{"compound": "Fe6Co5Ni", "system": "(10-10) film, roughly 10 Å in thickness, corresponding to a {211} face of the cubic parent", "method": "HSE12s", "density of states within about 0.2 eV of the Fermi level [states/eV per atom]": 0.137, "spin polarisation near the Fermi level [%]": 48.23, "largest spin moment on one atom [μB]": 3.580}
{"compound": "CoNi2Ga6", "space_group": "P-3m1", "system": "(10-10)-oriented surface, film thickness 10.4 Å", "method": "r²SCAN", "work function [eV]": 4.50}
{"compound": "KCdCO3F", "space_group": "P-6c2", "system": "neutral oxygen monovacancy, 42-atom supercell", "method": "HSE", "calculated widest gap near the Fermi level [eV]": 3.846, "calculated gap between filled and empty levels [eV]": 3.846, "measured": "undoped KCdCO3F (P-6m2): optical gap 5.46 eV (powder, UV-vis diffuse reflectance)"}
{"compound": "HfIr2Zn", "space_group": "Fm-3m", "system": "neutral Ir vacancy, 32-atom cell, from the pure elements", "method": "MACE-MPA-0 (machine-learned potential)", "formation energy [eV]": 1.31}
{"compound": "PdNiGe", "space_group": "P4/nmm", "system": "chromium substitutional on germanium, 1 of 8 replaced", "method": "GGA-PBEsol", "density of states within about 0.4 eV of the Fermi level [states/eV per atom]": 0.405, "spin polarisation near the Fermi level [%]": 48.25, "net spin moment of the cell [μB]": 3.245, "largest spin moment on one atom [μB]": 2.773}
{"compound": "Cs2SiH6", "space_group": "Fm-3m", "system": "neutral cesium monovacancy, 36-atom supercell", "method": "HSE", "calculated widest gap near the Fermi level [eV]": 3.260, "calculated gap between filled and empty levels [eV]": 0.000, "net spin moment of the cell [μB]": 1, "largest spin moment on one atom [μB]": 0.022}
{"compound": "Ag2HgGeSSe3", "space_group": "Cm", "system": "(010) surface, 4.1 Å film", "method": "HSE", "calculated smallest direct gap [eV]": 2.811}
{"compound": "α-NiMoO4", "method": "r²SCAN+rVV10", "calculated widest gap near the Fermi level [eV]": 2.277, "calculated gap between filled and empty levels [eV]": 2.277, "measured": "band gap 2.0 eV"}
{"compound": "SnSi7C8", "space_group": "C2", "system": "neutral carbon monovacancy (site 3 of 4), 48-atom supercell, referenced to the pure elements", "method": "r²SCAN+D3(BJ)", "remark": "doubtful: the run may have ended in a false, metastable or unconverged electronic or spin state", "formation energy [eV]": 5.00}
{"compound": "stannite CuZn2InS4", "space_group": "I-42m", "method": "GGA-PBEsol", "volume [Å³ per atom]": 20.0}
{"compound": "YO2", "space_group": "C2/m", "system": "(010)-oriented surface, film thickness 3.7 Å", "method": "vdW-DF2", "ionization potential [eV]": 5.00}
{"compound": "GaAl2As3", "space_group": "Pmn2_1", "system": "(100)-oriented surface, film thickness 12.1 Å", "method": "HISS", "electron affinity [eV]": 4.03}
{"compound": "TiTaNb2N4", "space_group": "P4mm", "method": "GGA-PBEsol", "calculated band gap [eV]": 0.00}
{"compound": "FrVTe2", "space_group": "C2/c", "system": "cesium substitutional on francium, Cs doping level: 12.5%", "method": "GGA-PBEsol", "remark": "doubtful: the moment doesn't fit the electron count, so bands are partly filled on this k-mesh", "density of states within about 0.4 eV of the Fermi level [states/eV per atom]": 0.713, "spin polarisation near the Fermi level [%]": -0.18, "net spin moment of the cell [μB]": 4.26, "largest spin moment on one atom [μB]": 0.747}
{"compound": "Cd3Hg2ZnSbSe5", "space_group": "P1", "system": "close dopant pair", "method": "r²SCAN", "remark": "doubtful", "interaction energy of the pair (negative for attraction) [eV]": -0.772}
{"compound": "ZrMoZn4", "space_group": "F-43m", "system": "neutral zinc monovacancy, 24-atom supercell, referenced to the pure elements", "method": "SevenNet-l3i5 (machine-learned potential)", "formation energy [eV]": 1.17}
{"compound": "Co5Ni2", "space_group": "C2/m", "system": "(001)-oriented surface, film thickness 10.8 Å", "method": "AM05", "density of states within about 0.2 eV of the Fermi level [states/eV per atom]": 1.137, "spin polarisation near the Fermi level [%]": -71.79, "largest spin moment on one atom [μB]": 1.970}
{"compound": "Ti2NbAl9", "space_group": "Immm", "system": "(001) surface, 5.7 Å film", "method": "HSE", "density of states within about 0.2 eV of the Fermi level [states/eV per atom]": 0.604}
{"compound": "KLi2AgI4", "space_group": "Aem2", "method": "HISS", "mean electron effective mass [electron masses]": 0.37}
{"compound": "LaNi4Si2", "space_group": "I4/mcm", "system": "(101)-oriented surface, film thickness 12.8 Å", "method": "GGA-PBEsol", "work function [eV]": 3.78}
{"compound": "HfZrCTe", "space_group": "P-3m1", "system": "W substituting for Hf, 1 in 8", "method": "BEEF-vdW", "remark": "doubtful: it includes the strain energy of another functional's geometry", "substitution energy [eV]": 2.63}
{"compound": "TiMn4Ga", "space_group": "F-43m", "method": "PET-OMat-S (machine-learned potential)", "volume [Å³ per atom]": 12.4}
{"compound": "Ba8Ca", "space_group": "I4/mmm", "system": "(101)-oriented surface, film thickness 11.2 Å", "method": "GGA-PBEsol", "work function [eV]": 2.33}
{"compound": "Ru4Rh3Co5", "space_group": "P3m1", "system": "platinum substitutional on cobalt (site 5 of 5), Pt doping level: 6.67%", "method": "GGA-PBEsol", "lattice constant a [Å]": 2.636, "lattice constant c [Å]": 24.73, "mean distance from the doped site to its 12 nearest neighbours [Å]": 2.630, "change in volume per atom [%]": 1.097}